Computed values

compound; symmetry; system; functional; result; measured
PdGe; F-43m; -; optB88-vdW; volume 22.8 Å³/atom; PdGe (Pnma): volume 15.75 Å³/atom (diffraction)
Ag2O3; Fdd2; -2% biaxial strain in the (100) plane; DFT-HSE06; theoretical smallest direct gap 1.956 eV; -